{"formula": "BaSrLuFeO6", "sg": "F-43m", "xc": "PBEsol+U", "largest spin moment on one atom [μB]": 2.680}
{"formula": "C16H24F4CuN2", "sg": "C2", "xc": "LDA", "largest spin moment on one atom [μB]": 0.657}
{"formula": "wurtz-stannite Cu2FeSiS4", "case": "spins parallel", "xc": "B1WC", "largest spin moment on one atom [μB]": 3.341, "experiment": "Cu2FeSiS4 (Pmn21): ordered moment 2.9 μB (for Fe, give or take 0.1, at 2 K, by neutron diffraction, on a powder)"}
{"formula": "CsIrF6", "sg": "R-3m", "case": "-0.75% uniaxial strain along [0001]", "xc": "MN15-L", "largest spin moment on one atom [μB]": 1.489}
{"formula": "VSn2Se6", "sg": "C2/m", "case": "+3% uniaxial strain along [010]", "xc": "HSE06+D3(BJ)", "largest spin moment on one atom [μB]": 1.462}
{"formula": "KNp2Te6", "sg": "Immm", "case": "+2% biaxial strain in the (001) plane", "xc": "vdW-DF2", "remark": "doubtful: the k-mesh, or the interpolation on it, may be too coarse", "largest spin moment on one atom [μB]": 3.387}
{"formula": "TaVS4", "sg": "C2/m", "xc": "HSE06+D3(BJ)", "largest spin moment on one atom [μB]": 1.437}
{"formula": "Ag2CoI4", "sg": "P-42m", "case": "spins 120° spiral", "xc": "rVV10", "largest spin moment on one atom [μB]": 2.275, "energy relative to the parallel start [meV per Co atom]": -6.693}
{"formula": "PuF3", "sg": "P63/mmc", "case": "+0.8% uniaxial strain along [11-20]", "xc": "r2SCAN", "largest spin moment on one atom [μB]": 4.992}
{"formula": "RbErS2", "sg": "R-3m", "case": "at 6 GPa", "xc": "SOGGA", "largest spin moment on one atom [μB]": 2.733}
{"formula": "NpI3", "case": "sheet", "xc": "HSE06", "largest spin moment on one atom [μB]": 3.967}
{"formula": "RbCrS2O8", "sg": "P-3", "xc": "PBEsol+U+SOC", "largest spin moment on one atom [μB]": 2.929, "largest orbital moment on one atom, in size [μB]": 0.038}